Computed values

At the SevenNet-l3i5 (machine-learned potential) level, the barium hafnium tin oxide Ba3HfSn2O9 in P4/mmm, #123 shows a mean atomic volume of 14.7 A^3/atom.

At the PBE+U level, the magnesium manganese niobium oxide Mg2MnNb2O8 in C2/c, #15 shows a mean atomic volume of 11.8 A^3/atom.

According to PBE+D3(BJ), the mercury zinc telluride HgZnTe2 in R3m, #160 has a mean atomic volume of 31.9 A^3/atom.

At the SevenNet-l3i5 (machine-learned potential) level, Sr4Bi2O in I4/mmm shows a mean atomic volume of 32.4 A^3/atom.

Measurements on Nb (Im-3m) find a volume of 17.98 Å³/atom (diffraction). At the AM05 level, bcc Nb shows a mean atomic volume of 17.5 A^3/atom.

Experiment gives TaN (P6/mmm) a volume of 11.28 Å³/atom (diffraction). According to GGA-PBE, δ-TaN in Fm-3m, #225 has a mean atomic volume of 10.8 A^3/atom.

According to GFN1-xTB (tight binding), Ga5AlNAs5 in Pm, #6 has a mean atomic volume of 21.5 A^3/atom.

In experiments on PdSe (P42/mbc), the volume is 19.50 Å³/atom (153 K, diffraction). At the GGA-PBEsol level, PdSe in P63/mmc shows a mean atomic volume of 17.9 A^3/atom.

According to PET-OMat-S+D3(BJ) (machine-learned potential), AlBNP in P-6m2, #187 (1 GPa) has a mean atomic volume of 14.4 A^3/atom.

At the GGA-PBE level, the W-Mo-Cu-Al compound WMoCu3Al3 in Pmm2, #25 (-1.6% strain applied along the [100] axis) shows a mean atomic volume of 14.1 A^3/atom.

When CsAu (Pm-3m) at ambient pressure is measured, the volume is 38.71 Å³/atom (diffraction). At the PET-OMAD-S (machine-learned potential) level, CsCl-type CsAu in Pm-3m (at 2 GPa) shows a mean atomic volume of 32.4 A^3/atom.

At the r²SCAN level, CuPt-ordered InGaAs2 in R3m shows a mean atomic volume of 25.6 A^3/atom.

According to GGA-PBEsol, the cobalt copper germanide CoCuGe2 in Pmn2_1, #31 ((100)-plane biaxial strain: +0.5%) has a mean atomic volume of 13.5 A^3/atom.

Experimentally, NaNiO2 (C2/m) has a volume of 9.98 Å³/atom (diffraction). At the GGA-PBEsol level, O3-NaNiO2 in R-3m, #166 shows a mean atomic volume of 9.7 A^3/atom.

According to r²SCAN, the lanthanum silver indium antimonide La2AgInSb4 in P-4m2, #115 (3 GPa) has a mean atomic volume of 26.8 A^3/atom.

At the GGA-PBEsol level, the chromium titanium zirconium nitride CrTi3ZrN5 in I4mm, #107 shows a mean atomic volume of 9.8 A^3/atom.

According to MACE-MPA-0 (machine-learned potential), the gallium antimonide GaSb in Pmmn, #59 has a mean atomic volume of 24.1 A^3/atom.

At the GGA-PBEsol level, Zn6S5Se in P3m1, #156 shows a mean atomic volume of 19.7 A^3/atom.

At the PBEsol+D3(BJ) level, zinc-blende GaBi in F-43m, #216 (-0.8% strain applied along the [001] axis) shows a mean atomic volume of 30.4 A^3/atom.

At the PET-MAD-S 1.6 (machine-learned potential) level, the niobium titanium oxide NbTi3O8 in C2/m, #12 ((001)-plane biaxial strain: +2.4%) shows a mean atomic volume of 10.9 A^3/atom.

At the GGA-PBEsol level, WSi3O8 in C2, #5 (remark: doubtful: a missing or small moment may come from starting with too little spin, or none) shows a mean atomic volume of 16.4 A^3/atom.

According to PET-MAD-S 1.6+D3(BJ) (machine-learned potential), the tin zirconium oxide SnZrO3 in R3m, #160 ((0001)-plane biaxial strain: -1%) has a mean atomic volume of 14.4 A^3/atom.

At the PW91 level, the scandium zinc aluminum oxide ScZnAlO4 in R3m, #160 ((0001)-plane biaxial strain: -2%) shows a mean atomic volume of 10.9 A^3/atom.

Experiment gives HgO (Pnma) a volume of 16.07 Å³/atom (diffraction). At the DFT-LDA level, montroydite (HgO) in Pnma, #62 shows a mean atomic volume of 14.3 A^3/atom.

According to PBE+D3(BJ), Ag2CdGeSe4 in P1 has a mean atomic volume of 26.4 A^3/atom.

According to GGA-PBE, BeZn3Te4 in Cm (+1% uniaxial strain along [001]) has a mean atomic volume of 27.8 A^3/atom.

At the GGA-PBE level, the palladium phosphide PdP2 in C2/c, #15 shows a mean atomic volume of 17.2 A^3/atom.

According to PET-OMAD-S (machine-learned potential), Al4P2AsSb in P-42m, #111 has a mean atomic volume of 23.0 A^3/atom.

According to GGA-PBE, Zn2SeTe in P3m1 has a mean atomic volume of 26.4 A^3/atom.

In experiments on unstrained TiO2 (P42/mnm), the volume is 10.40 Å³/atom (diffraction). At the GFN1-xTB (tight binding) level, rutile TiO2 in P4_2/mnm, #136 ((001)-plane biaxial strain: -1.2%) shows a mean atomic volume of 9.1 A^3/atom.

According to GGA-PBE, the magnesium cadmium zinc telluride MgCd2ZnTe4 in Cm, #8 ((001)-plane biaxial strain: +1%) has a mean atomic volume of 34.5 A^3/atom.

According to GFN1-xTB (tight binding), SiGe in R-3m, #166 ((0001)-plane biaxial strain: +1%) has a mean atomic volume of 23.4 A^3/atom.